First-principles data

When Fe4 Sb2 Zr3 [P-62m] (at 4.5 GPa) is calculated with PBEsol, the lattice constant a is 6.499 Å, the lattice constant c is 3.907 Å, the density is 8.606 g/cm³, the mean distance to the nearest neighbour is 2.464 Å, the shortest distance from Zr to its first shell of neighbours is 2.431 Å and the longest distance from Zr to its first shell of neighbours is 2.431 Å.

When NiO [Fm-3m] is calculated with LDA (remark: doubtful), the density of states within about 0.2 eV of the Fermi level is 0.886 states/eV per atom, the mean Fermi velocity is 4.279 10⁵ m/s, the shear modulus (Hill average) is 54.76 GPa, the Young's modulus (Hill average) is 153.3 GPa, the elastic constant C11 is 370.8 GPa and the elastic constant C12 is 198.5 GPa. In experiments on NiO (Fm-3m), the shear modulus is 90.77 GPa (single crystal, 298 K), the Young's modulus is 231.9 GPa (single crystal, 298 K), the C11 is 271 GPa (298 K, ultrasonic) and the C12 is 125 GPa (298 K, ultrasonic).

We ran PW91 on Fe4 P1 [Pm-3m] and found that its net magnetic moment is 1.5 μB per atom.

When TaW3S2Se6 [Pm] (-1.5% uniaxial strain along [001]) is calculated with PBE+D3(BJ), the lattice constant a is 5.692 Å, the lattice constant b is 3.283 Å, the lattice constant c is 12.32 Å, the density is 9.158 g/cm³, the mean distance to the nearest neighbour is 2.500 Å and the shortest distance from S to its first shell of neighbours is 2.424 Å.

When As7 Ga8 P1 [P3m1] is calculated with LDA, the volume is 22 Å³ per atom.

We ran r²SCAN on Ba1 Hf1 O6 Sc2 [P4/mmm] (on the lattice of BaAl2HfO6) (remark: doubtful) and found that its hole mass (harmonic mean over directions) is 0.858 m_e.

When CsLiZnF4 [P4/mmm] (at 8 GPa) is calculated with r²SCAN, the hole mass (harmonic mean over directions) is 1.387 m_e.

When BaSrZrTiO6 [Pmm2] is calculated with LDA, the formation energy is -3.6 eV per atom.

We ran LDA (VWN) on BaO (barium oxide) [P4/nmm] and found that its mean electron effective mass is 0.41 electron masses. As measured, BaO (phase not stated) has an electron mass of 0.86 m_e (500 to 700 K, polaron, Hall mobility).

We ran PBEsol on Hf1 O8 Ti2 Zr1 [C222] (+2.4% uniaxial strain along [001]) and found that its longest distance from Zr to its first shell of neighbours is 2.153 Å and its mean transverse strain is -0.989 %.

When MoPt2-type VPt2 [Immm] (-1.2% biaxial strain in the (100) plane) is calculated with PBE, the density of states within about 0.2 eV of the Fermi level is 0.734 states/eV per atom, the mean Fermi velocity is 4.302 10⁵ m/s, the energy relative to the unstrained cell is 6.618 meV/atom and the mean in-plane stress, positive in tension is -6.029 GPa.

When Al3 Ga1 In2 N6 [Cm] is calculated with PET-MAD-S 1.6 (machine-learned potential), the volume is 12 Å³ per atom.